Simulation summary

1. Cd9Hg2S12Zn (Cm): DFT-LDA (remark: doubtful: it includes the strain energy of another functional's geometry) energy of mixing from Cd3ZnS4 and Cd3HgS4 in the Cm structure -3.321 meV/atom
2. O5Ta2 (Cmmm), phosphorus on the oxygen site (PO) (site 3 of 3), 10% P doping: GGA-PBE lattice constant a 3.743 Å, lattice constant b 14.96 Å, lattice constant c 3.855 Å, mean distance from the doped site to its 2 nearest neighbours 2.430 Å, change in volume per atom 8.787 %
3. Mg5O6Zn (P31m), neutral magnesium-site vacancy (VMg) (site 1 of 2), 36-atom cell, μi = μi(pure element): GGA-PBEsol (remark: doubtful: the cell isn't fully relaxed) formation energy 8.9 eV
4. TaNbAsP (Cm): GGA-PBE bulk modulus 182 GPa
5. LaTaO4 (Cmc21), neutral H interstitial, 24-atom cell, from the pure elements: r²SCAN (remark: doubtful: it includes the strain energy of another functional's geometry) formation energy 1.6 eV
6. ordered MgS0.5Se0.5 (R3m), indium on the magnesium site (InMg) (next to 3 S and 1 Se), substituted fraction x = 1/14: r²SCAN substitution energy 2.8 eV
7. GaIn2Te3(100) slab (Immm), d_slab = 6.5 Å: DFT-LDA density of states within about 0.2 eV of the Fermi level 0.503 states/eV per atom
8. C3NbTaV (P3m1): optB88-vdW density of states within about 0.4 eV of the Fermi level 0.448 states/eV per atom
9. MnS2Zn(110) slab (P4/mmm), d_slab = 7.3 Å: DFT-LDA work function 4.5 eV
10. Al2LaO6Y (R32), neutral oxygen-site vacancy (VO) (6-fold site), 40-atom cell, μi = μi(pure element): GGA-PBE formation energy 6.1 eV
11. HfN3TiV(010) slab (Imm2), d_slab = 6.5 Å: GGA-PBE work function 2.8 eV
12. AuCa3(010) slab (Pnma), d_slab = 4.9 Å: GGA-PBEsol surface energy 0.6 J/m2
13. AgBiS2(11-20) slab (R-3m), d_slab = 8.1 Å: revPBE (remark: doubtful: it includes the strain energy of another functional's geometry) surface energy 0.1 J/m2
14. Cu2Sb-type AlGeMn(100) slab (P4/nmm), d_slab = 7.7 Å: GGA-PBE magnetic moment 0.8 μB/atom
15. H-BLaO3(010) slab, d_slab = 10.3 Å: PBE+D4 electron affinity 2.6 eV
16. δ-NW (P-6m2), molybdenum on the tungsten site (MoW), 12.5% Mo doping: GGA-PBEsol lattice constant a 2.843 Å, lattice constant c 2.873 Å, mean distance from the doped site to its 6 nearest neighbours 2.198 Å, change in volume per atom -0.207 %
17. 1T-SnSe2 (P-3m1), sheet, 2 layers: PET-OMat-S+D3(BJ) (machine-learned potential) cleavage energy 0.4 J/m2
18. Li2O (Fm-3m): MACE-MPA-0 (machine-learned potential) formation energy -1.9 eV/atom [measured: formation enthalpy -142.4 kcal/mol (fluorite type, 298 K)]
19. ilmenite-type LiNbO3 (R-3), Cd substituting for Li, 1 in 8: GGA-PBE substitution energy 3.7 eV
20. MgAl2S2Se2 (I41md), neutral Al vacancy, 28-atom cell, from the pure elements: GGA-PBEsol (remark: doubtful) formation energy 5.3 eV
21. ordered Sn0.5Ge0.5Te(010) slab (Cm), d_slab = 6.4 Å: HSE06@PBE ionization potential 4.9 eV
22. As2EuFe2(101) slab (I4/mmm), d_slab = 7.4 Å: PET-OMat-S (machine-learned potential) surface energy 1.1 J/m2
23. BiSbTe3 (Cm): SevenNet-0+D3(BJ) (machine-learned potential) (remark: without LO-TO splitting) highest zone-center phonon 157 cm-1 [measured: BiSbTe3 (alloy, R-3m): highest zone-centre phonon 155.5 cm⁻¹ (Raman)]
24. AlGeLa (I4_1md), neutral aluminum antisite on the germanium site (AlGe), 30-atom cell, μi = μi(pure element): GGA-PBEsol (remark: doubtful: it includes the strain energy of another functional's geometry) formation energy 0.7 eV
25. Mg2Pb (P-3m1), (10-10) surface, 8.8 Å film: PET-MAD-S 1.6 (machine-learned potential) surface energy 0.6 J/m2
26. MgSb2Y2 (P4/mbm): GGA-PBEsol volume 26 Å³/atom
27. CGe5Si6 (P3m1), neutral silicon-site vacancy (VSi) (site 6 of 6), 36-atom supercell: GGA-PBE density of states within about 0.4 eV of the Fermi level 0.162 states/eV per atom
28. AsBiSiZn (R3m), sulfur on the arsenic site (SAs), substituted fraction x = 1/7: GGA-PBE substitution energy -0.4 eV
29. Mo2TaW2(010) slab (Fmm2), d_slab = 9.1 Å: GGA-PBE density of states within about 0.2 eV of the Fermi level 0.798 states/eV per atom
30. wurtzite MgTe(10-10) slab (P6_3mc), d_slab = 15.8 Å: GGA-PBE ionization potential 5.8 eV
31. MoSSe3W (P3m1): rev-vdW-DF2 calculated band gap 0.7 eV
32. ordered HfGe0.5Si1.5(100) slab (C2), d_slab = 8.8 Å: GGA-PBE (remark: doubtful: it includes the strain energy of another functional's geometry) surface energy 1.7 J/m2